Calculated properties

ordered PbSnS1.5Te0.5 [Pmm2, #25], uniaxial [100] strain of -3.6%, laterally clamped / HSE06 (remark: doubtful: the gap is so narrow that the bands may be crossed or inverted) / computed band gap: 0.1 eV
CoPt2Cu5 intermetallic [I4/mmm, #139] / PBEsol (remark: doubtful) / magnetization M: 0.2 μB per atom
FePt2Zn intermetallic [P4/mmm, #123], +1.2% equibiaxial strain in (001) / PBEsol / a: 2.802 Å / c-axis lattice parameter: 7.051 Å / density: 15.34 g cm⁻³ / average nearest-neighbour interatomic distance: 2.645 Å / smallest first-neighbour distance of zinc: 2.666 Å / first-shell Zn bond distance (max.): 2.802 Å
NaLiGeTeO6 [R3, #146] / HSE06 / computed lowest direct band-gap energy E_dir: 5.392 eV / median of the energy distribution of optical transitions: 12.18 eV
C11b MoGe2 / N12-SX / computed band gap: 0.0 eV; vs expt.: MoGe2 (phase not stated): band gap 0 eV (metallic, no gap)
indium rhodium cobalt carbide (InRhCo2C) [P4/mmm, #123] / SevenNet-0 (machine-learned potential) / modulus of rigidity (Hill average): 53.33 GPa / polycrystalline Young's modulus (Hill): 147.9 GPa / C11: 312.1 GPa / C12: 154.0 GPa / C13: 165.9 GPa / C33: 381.0 GPa
C6H6N4O2 [P-1, #2], +2% equibiaxial strain in (100) / rVV10 / volume per atom: 9 Å3/atom; vs expt.: unstrained C6H6N4O2 (P-1): volume 9.31 Å³/atom (153 K, diffraction)
ordered AuGaS1.5Te0.5 [C2, #5] / PBEsol / volume per atom: 23 Å3/atom
C20H14P2O2 [P-1, #2] / HSE06+D3(BJ) / computed band gap: 2.0 eV
scandium indium aluminum nitride (ScInAlN3) [P3m1, #156], uniaxially strained by +2.4% along [0001] / HSE06 / computed lowest direct band-gap energy E_dir: 1.865 eV
Hf4NbS8Te2 [P3m1], +1% uniaxial strain along [11-20] / rVV10 / mean density of states in a window of roughly ±0.4 eV centred on E_F: 0.321 states/eV per atom / E_strain: 0.817 meV per atom / uniaxial stress (+ tensile, − compressive): 1.052 GPa
lithium lead niobium oxide (Li2PbNb2O7) [I4/mmm, #139] / r2SCAN / volume per atom: 12 Å3/atom
Sr2MgBN3 [P4/mmm] / BEEF-vdW / volume per atom: 16 Å3/atom
hafnium platinum germanide (Hf3Pt4Ge4) [Immm, #71] / r2SCAN / volume per atom: 17 Å3/atom
Pt4PdNi5 intermetallic [P4/mmm, #123] / LDA / bulk modulus B_0: 253 GPa
Ag4InBi [F-43m] / SevenNet-l3i5 (machine-learned potential) / bulk modulus B_0: 62 GPa